## C49-titanium disilicide, (001) facet, 3.6 Å thick film
PBEsol results
density of states within about 0.2 eV of the Fermi level: 0.738 states/eV per atom

## C40 niobium disilicide, (0001) facet, 6.6 Å thick film
PBEsol results
density of states within about 0.2 eV of the Fermi level: 0.901 states/eV per atom

## vanadium (space group Im-3m, cubic), (311) facet, 6.8 Å thick film
PBE results
density of states within about 0.2 eV of the Fermi level: 1.552 states/eV per atom

## molybdenum diboride (space group P6$_3$/mmc, hexagonal), (10-10) facet, 5.0 Å thick film
PBEsol results
density of states within about 0.2 eV of the Fermi level: 0.468 states/eV per atom

## NiZnSn2 (space group P-3m1), (10-10) surface, 10.8 Å film
PBE results
density of states within about 0.2 eV of the Fermi level: 0.444 states/eV per atom

## CHfNZr (space group R3m, rhombohedral), (11-20) facet, 9.7 Å thick film
r²SCAN results
density of states within about 0.2 eV of the Fermi level: 0.352 states/eV per atom

## Ge$_2$LaMn$_2$ (space group I4/mmm, tetragonal)
LDA results
density of states within about 0.2 eV of the Fermi level: 0.702 states/eV per atom
spin polarisation near the Fermi level: -22.55 %
largest spin moment on one atom: 1.975 μB
experiment: ordered moment = 3 μB (for Mn, 2 K, neutron diffraction)

## CoNi$_6$ (space group C2/m, monoclinic), (100) facet, 9.9 Å thick film
vdW-DF results
density of states within about 0.2 eV of the Fermi level: 1.411 states/eV per atom
spin polarisation near the Fermi level: -76.23 %
largest spin moment on one atom: 1.663 μB

## MoNi, film with its surfaces parallel to the (110) planes, ~11 Å slab cut parallel to {100} of the cubic parent structure, with Co occupying the outermost Ni sites
PBEsol results
density of states within about 0.2 eV of the Fermi level: 0.907 states/eV per atom

## beta-ZrSi (space group Cmcm), (110) surface, 13.9 Å film
PBEsol results
density of states within about 0.2 eV of the Fermi level: 0.626 states/eV per atom

## MoTa (space group Cmmm, orthorhombic), (100) facet, 8.1 Å thick film
PBE results
density of states within about 0.2 eV of the Fermi level: 1.158 states/eV per atom

## CeSn$_3$ (space group Pm-3m, cubic)
PBE results
density of states within about 0.2 eV of the Fermi level: 1.440 states/eV per atom

## V3B2 (space group P4/mbm), (100) surface, 8.6 Å film
LDA results
density of states within about 0.2 eV of the Fermi level: 0.711 states/eV per atom

## bcc iron, (001) facet, 9.9 Å thick film
r²SCAN results
density of states within about 0.2 eV of the Fermi level: 0.678 states/eV per atom
spin polarisation near the Fermi level: -56.07 %
largest spin moment on one atom: 3.160 μB

## Zr2NbN3 (space group P-3m1)
PBEsol results
density of states within about 0.2 eV of the Fermi level: 0.362 states/eV per atom

## TaW (space group Cmmm, orthorhombic), (100) facet, 14.4 Å thick film
PBEsol results
density of states within about 0.2 eV of the Fermi level: 0.931 states/eV per atom

## C$_3$MoSi$_2$ (space group Imm2, orthorhombic), (010) facet, 9.7 Å thick film
LDA results
density of states within about 0.2 eV of the Fermi level: 0.359 states/eV per atom

## BCoNi (space group Fmmm, orthorhombic)
PBEsol results
density of states within about 0.2 eV of the Fermi level: 0.799 states/eV per atom
spin polarisation near the Fermi level: -16.05 %
largest spin moment on one atom: 0.573 μB

## ZrSb, (001) film, about 8 Å thick, with As for the outermost Sb
PBE results
density of states within about 0.2 eV of the Fermi level: 0.577 states/eV per atom

## β-tin Si (space group I41/amd), (001) surface, 22.4 Å film
PBEsol results
density of states within about 0.2 eV of the Fermi level: 0.375 states/eV per atom

## W3Ge2Si4 (space group Fmm2), (010) surface, 6.9 Å film
rev-vdW-DF2 results
density of states within about 0.2 eV of the Fermi level: 0.724 states/eV per atom

## CoFe$_2$Pd (space group P4/mmm, tetragonal), (110) facet, 7.8 Å thick film
PBE results
density of states within about 0.2 eV of the Fermi level: 0.931 states/eV per atom
largest spin moment on one atom: 2.993 μB

## alpha-scandium, (0001) facet, 20.3 Å thick film
LDA results
density of states within about 0.2 eV of the Fermi level: 2.182 states/eV per atom

## B2 CoFe (space group Pm-3m)
WC results
density of states within about 0.2 eV of the Fermi level: 0.754 states/eV per atom
mean Fermi velocity: 3.751 10⁵ m/s
spin polarisation near the Fermi level: -57.63 %
largest spin moment on one atom: 2.738 μB
experiment: ordered moment = 3.05 μB (ordered CsCl type, for Fe, approximate)

## Fe$_2$Ni (space group I4/mmm, tetragonal)
PBEsol results
density of states within about 0.2 eV of the Fermi level: 0.787 states/eV per atom
mean Fermi velocity: 3.611 10⁵ m/s
largest spin moment on one atom: 2.408 μB

## niobium dioxide (space group P6$_3$/mmc, hexagonal), 2D slab, thickness 1 layer
PBE+D3(BJ) results
density of states within about 0.2 eV of the Fermi level: 0.777 states/eV per atom

## Cu2STe (space group P4mm), sheet, 2 layers
PBE+D3(BJ) results
density of states within about 0.2 eV of the Fermi level: 0.655 states/eV per atom

## L12 Pt3Zn (space group Pm-3m), (111) surface, 11.2 Å film
r²SCAN+rVV10 results
density of states within about 0.2 eV of the Fermi level: 0.837 states/eV per atom

## CSiTi$_2$ (space group Pmn2$_1$, orthorhombic), (100) facet, 6.0 Å thick film
r²SCAN+rVV10 results
density of states within about 0.2 eV of the Fermi level: 0.336 states/eV per atom

## Au$_2$InSc, film with its surfaces parallel to the (110) planes, thickness ≈ 7 Å
AM05 results
remark: doubtful
density of states within about 0.2 eV of the Fermi level: 0.630 states/eV per atom

## NiRu (space group P4/mmm, tetragonal), (110) facet, 9.0 Å thick film
vdW-DF-cx results
density of states within about 0.2 eV of the Fermi level: 1.551 states/eV per atom

## N$_5$NbTi$_2$Zr$_2$ (space group C2/m, monoclinic)
PBE results
density of states within about 0.2 eV of the Fermi level: 0.403 states/eV per atom